Calculated properties

Q: What does HSE06 give for a sheet of 2H-WS2 (P63/mmc) (3 layers)?
A: The calculated E_gap is 1.83 eV.
In experiments on WS2 (P63/mmc), the optical gap is 1.98 eV (nanostructure, 1 layer, room-temperature photoluminescence).

Task: estimate the optB88-vdW result for P substituting for Se (next to 3 Pt) in SnPtSe4 (P-3m1) (6.25% P).
Answer: density of electronic states g(E) within roughly 0.4 eV on either side of the Fermi level 0.259 states/eV per atom

Q: What does PBE+D3(BJ) give for the (110) surface of RbNaHI (P4mm) (9.2 Å film)?
A: The E_vac − E_VBM is 4.57 eV.

Q: What does PBE give for HfO4Si (C2, No. 5)?
A: The E_f is -3.02 eV atom⁻¹.
Measurements on HfO4Si (I41/amd) find a formation enthalpy of -2050 kJ/mol (powder, 298 K, drop solution calorimetry).